First-principles data

Task: estimate the r²SCAN+rVV10 result for (NO2)AsF6 (space group C2/m).
Answer: nearest neighbours (N–O) 1.12 Å and nearest neighbours (As–F) 1.74 Å

Q: What does DFT-r2SCAN give for tetragonal Ga₄Rh₅Fe (space group P4/mmm, no. 123)?
A: The field gradient Vzz (Fe) is 1.21 ×10²¹ V/m² and the field gradient's asymmetry (Fe) is 0.00.

Q: What does DFT-r2SCAN give for the 119Sn Mössbauer spectrum of Ba2Au3Sn4Sb (space group P-4m2)?
A: The mean isomer shift against CaSnO3 or SnO2 is 2.20 mm/s.

Q: What does DFT-r2SCAN give for cubic ordered Ba₀.₅Sr₀.₂₅Ca₀.₂₅ (space group F-43m, no. 216)?
A: The energy of formation is 0.01 eV/atom.

Q: What does DFT-r2SCAN give for Co3Rh (space group Pmm2)?
A: The electrons per atom (filled shells, Co 3d) is 7.7, the band centre from the Fermi level (filled shells, Co 3d) is -2.82 eV, the electrons per atom (filled shells, Rh 4d) is 8.4 and the band centre from the Fermi level (filled shells, Rh 4d) is -3.16 eV.

Q: What does DFT-r2SCAN give for monoclinic Sn₇Ag₂Sr₃ (space group P2/m, no. 10)?
A: The electrons per atom (filled shells, Ag 4d) is 9.8, the band centre from the Fermi level (filled shells, Ag 4d) is -5.40 eV, the electrons per atom (filled shells, Sn 5s) is 1.6, the band centre from the Fermi level (filled shells, Sn 5s) is -7.14 eV, the electrons per atom (filled shells, Sn 5p) is 3.0 and the band centre from the Fermi level (filled shells, Sn 5p) is -2.52 eV.

Q: What does DFT-r2SCAN give for monoclinic AlCa₂SbO₆ (space group P2₁/c, no. 14)?
A: The bulk over shear modulus is 1.72, the longitudinal sound speed is 8.14 km/s, the transverse sound speed is 4.66 km/s, the mean sound speed is 5.17 km/s, the Debye temperature is 692 K and the minimum lattice thermal conductivity is 2.0 W/(m K).

Measurements on DyPo (Fm-3m) find a volume of 29.99 Å³/atom (diffraction).
Task: estimate the r²SCAN+rVV10 result for cubic DyPo (space group Fm-3m, no. 225).
Answer: volume 30.8 Å³/atom

Q: What does DFT-r2SCAN give for cubic Ni₆Y₁₂Ge (space group Im-3, no. 204)?
A: The bulk modulus is 60 GPa.

Task: estimate the DFT-r2SCAN result for tetragonal RuFeLa₂Si₂ (space group P-4m2, no. 115).
Answer: net moment 0.00 μB/atom

Task: estimate the DFT-r2SCAN result for orthorhombic Ni₄Y₃ (space group Immm, no. 71).
Answer: elastic constant (C11) 117 GPa, elastic constant (C12) 71.2 GPa, elastic constant (C13) 74.3 GPa, elastic constant (C22) 137 GPa, elastic constant (C23) 78.3 GPa and elastic constant (C33) 119 GPa

Q: What does r²SCAN+U give for MnF3 (space group Pbam)?
A: The mean electron mass is 0.89 m_e.